Computed values

YInS3 (P2_1/m, #11) was studied in HSE06+D3, where its calculated Eg (direct) equals 3.04 eV, its bandgap calculated with spin–orbit coupling (SOC) equals 3.03 eV, its volumetric mass density equals 3.80 g/cm3 and its formation energy ΔEcp relative to the most competing phases equals 121 meV atom⁻¹.
Within HSE06, PdHfF6 (R-3, #148) is found to have a calculated Eg (direct) of 4.43 eV and a bandgap calculated with spin–orbit coupling (SOC) of 4.33 eV.
Within HSE06, In2TeSe2 (Cc, #9) is found to have a calculated Eg (direct) of 0.92 eV.
ordered MgTe0.75Se0.25 (P-4m2, #115) was studied in r2SCAN+rVV10, where its calculated Eg (direct) equals 2.76 eV.
Hg5In2Se8 (I-4m2, #119) was studied in HSE06, where its calculated Eg (direct) equals 0.86 eV.
Ge3Sb4O12 (I-43d, #220) was studied in HSE06, where its calculated Eg (direct) equals 4.77 eV.
Within HSE06, Cu2BeGeTe4 (I-4, #82) is found to have a calculated Eg (direct) of 1.02 eV and a bandgap calculated with spin–orbit coupling (SOC) of 0.46 eV.
Within HSE06+D3, CdGa4Sb4S (R3m) is found to have a calculated Eg (direct) of 0.87 eV, a bandgap calculated with spin–orbit coupling (SOC) of 0.63 eV, a volumetric mass density of 5.58 g/cm3 and a formation energy ΔEcp relative to the most competing phases of 9 meV atom⁻¹.
Within r2SCAN+U, MgFeCrO4 (P4_122, #91) is found to have a calculated Eg (direct) of 2.03 eV.
Within HSE06, BiCuW2O8 (P-1, #2) is found to have a calculated Eg (direct) of 2.60 eV, a bandgap calculated with spin–orbit coupling (SOC) of 1.92 eV, a volumetric mass density of 7.88 g/cm3 and a formation energy ΔEcp relative to the most competing phases of 17 meV atom⁻¹. Measurements on BiCuW2O8 (P-1) find a smallest direct gap of 1.97 eV (triclinic, powder, steady-state photoluminescence).
Al2SiS (I-42d, #122) was studied in HSE06, where its calculated Eg (direct) equals 2.14 eV.
ZnAlSbTe (R3m, #160) was studied in HSE06, where its calculated Eg (direct) equals 2.00 eV, its bandgap calculated with spin–orbit coupling (SOC) equals 1.75 eV, its volumetric mass density equals 4.86 g/cm3 and its formation energy ΔEcp relative to the most competing phases equals 11 meV atom⁻¹.